rhombohedral Pt1 Rh1 (No. 166) by GGA-PBEsol (remark: without LO-TO splitting) => highest zone-center phonon 233 cm⁻¹
CdSn3TeSSe2 (Amm2) by SevenNet-0 (machine-learned potential) (remark: without LO-TO splitting) => highest zone-center phonon 160 cm⁻¹
tetragonal Au1 Cd1 Ni2 (No. 123), under uniaxial strain of -0.5% in the [100] direction by PET-MAD-S 1.6 (machine-learned potential) (remark: without LO-TO splitting) => highest zone-center phonon 225 cm⁻¹
trigonal Cd2 Mg2 Se1 Te3 (No. 156) by GGA-PBEsol (remark: without LO-TO splitting) => highest zone-center phonon 269 cm⁻¹
monoclinic Se4 Sn2 Ta1 Te2 (No. 12) by rVV10 (remark: without LO-TO splitting) => highest zone-center phonon 192 cm⁻¹
monoclinic MgSiO₃ (magnesium metasilicate) (No. 12) by rigid-ion Morse (force field) (remark: without LO-TO splitting) => highest zone-center phonon 924 cm⁻¹; vs experiment: MgSiO3 (R-3): highest zone-centre phonon 802 cm⁻¹ (powder, 293 K, Raman spectroscopy)
In3GaSb4 (P-43m) by BEEF-vdW (remark: without LO-TO splitting) => highest zone-center phonon 177 cm⁻¹
tetragonal silver indium selenide, ε_biax = +0.5% in the (110) plane by HSE (remark: without LO-TO splitting) => highest zone-center phonon 207 cm⁻¹; vs experiment: unstrained AgInSe2 (I-42d): highest zone-centre phonon 219 cm⁻¹ (single crystal, polarised far-infrared reflectivity at room temperature)